DFT results

Formula & Space group & System & Method & Remark & Result & experimental value \\
\hline
PbSi3Ge4 & P3m1 & - & r2SCAN+SOC & - & formation enthalpy 0.16 eV atom⁻¹ & - \\
BeCu2I4 & I-42m & - & MACE-MPA-0 (machine-learned potential) & - & elastic constant C$_{44}$ 16.77 GPa; ν (Hill average) 0.273; aggregate compressional wave velocity V$_P$ 2.756 km s⁻¹; v$_t$ (polycrystal) 1.540 km s⁻¹; Debye temperature derived from elastic moduli 163.1 K & - \\
hafnium ruthenium boride HfRu$_2$B$_2$ & I4/mmm, tetragonal & at 12 GPa & optB88-vdW & - & atomic volume 11.6 A^3/atom & - \\
cadmium zinc sulfide Cd$_4$Zn$_3$S$_7$ & R3m, rhombohedral & - & revPBE0+SOC & - & calculated minimum vertical band gap 3.074 eV & - \\
Ca2O2Cl3 & C2/m & -2% uniaxial strain along [100] & MACE-MPA-0 (machine-learned potential) & doubtful: it relaxed to a cell whose proportions differ from the given one's by over 8% & E(ε) − E(0) 0.959 meV/atom; uniaxial stress (tension positive) -0.667 GPa & - \\
In4GeSb2Se & I-42m & on the lattice of In4GeSb2Te & PBEsol & - & min. optical phonon freq. at Γ (imag. as negative) 42.19 1/cm & - \\
cubic YOF & F-43m, cubic & - & B1WC & - & min. optical phonon freq. at Γ (imag. as negative) 278.5 1/cm & - \\
rock salt ZnO & Fm-3m, cubic & +0.75% uniaxial strain along [001] & PBEsol & - & E(ε) − E(0) 0.214 meV/atom; uniaxial stress (tension positive) 1.045 GPa & - \\
Pt-Ga-Sn compound Pt$_4$GaSn & P4/mmm, tetragonal & - & LAK & doubtful & mean density of states in a window of roughly ±0.2 eV centred on E$_F$ 0.351 states/eV per atom & - \\
GaAl2N3 & Imm2 & +1.5% uniaxial strain along [001], other dimensions held & WC & - & calculated minimum vertical band gap 3.214 eV & GaAl2N3 (alloy, P63mc): band gap 4.87 eV (film, optical transmittance and reflectance) \\
MoZnSb & I4mm & - & r²SCAN & - & resistivity ρ at 300 K 68.3 μΩ-cm & - \\
InHCl & I4/mmm, tetragonal & - & r²SCAN & doubtful: two programs disagree under PBEsol & atomic volume 27.1 A^3/atom & - \\
FePtNi & I4mm & - & r²SCAN & - & min. optical phonon freq. at Γ (imag. as negative) 127.3 1/cm & - \\
ordered Cs$_{0.5}$Na$_{0.5}$MgAs & P4mm, tetragonal & - & MACE-MPA-0 (machine-learned potential) & - & arithmetic mean of the Voigt and Reuss shear moduli 12.56 GPa; E$_{Hill}$ 31.31 GPa; elastic constant C$_{11}$ 59.73 GPa; elastic constant C$_{12}$ 8.83 GPa; elastic constant C$_{13}$ 11.41 GPa; elastic constant C$_{33}$ 21.44 GPa & - \\
ordered VTa$_{0.5}$Nb$_{0.5}$C$_2$ & P2/m, monoclinic & - & PBEsol & - & min. optical phonon freq. at Γ (imag. as negative) 39.91 1/cm & - \\
Ti2NiAl3 & P3m1 & - & MS-PBEl & - & formation enthalpy -0.21 eV atom⁻¹ & - \\
Ru-Co-Ni compound RuCo$_2$Ni$_2$ & R-3m, rhombohedral & - & PBEsol & - & v$_t$ (polycrystal) 3.486 km s⁻¹; Debye temperature derived from elastic moduli 518.2 K & - \\
CoGe2 & Cmce & -1.5% biaxial strain in the (001) plane & r²SCAN & - & longest Ge–X distance (X = first-shell neighbor) 3.011 Å; relative change in the (001) interplanar spacing 1.006 % & - \\
wurtzite BeS & P6$_3$mc, hexagonal & - & r2SCAN+rVV10 & - & atomic volume 14.4 A^3/atom & - \\
Nb$_4$C$_2$PS & P-6m2, hexagonal & - & PBEsol & doubtful: two programs disagree under PBEsol & formation enthalpy -0.92 eV atom⁻¹ & - \\
CaRu$_2$GeAs & I4mm, tetragonal & +1% biaxial strain in the (100) plane & PET-OMat-S (machine-learned potential) & without LO-TO splitting & highest Γ-point phonon frequency 275 1/cm & - \\
LiGaS2 & I-42d & - & rVV10 & doubtful: it includes the strain energy of another functional's geometry & formation enthalpy -1.16 eV atom⁻¹ & - \\
lead selenide PbSe$_2$ & I4/mcm, tetragonal & - & r²SCAN & - & atomic volume 27.3 A^3/atom & - \\
In$_4$As$_2$NP & Cm, monoclinic & - & r²SCAN & without LO-TO splitting & highest Γ-point phonon frequency 458 1/cm & - \\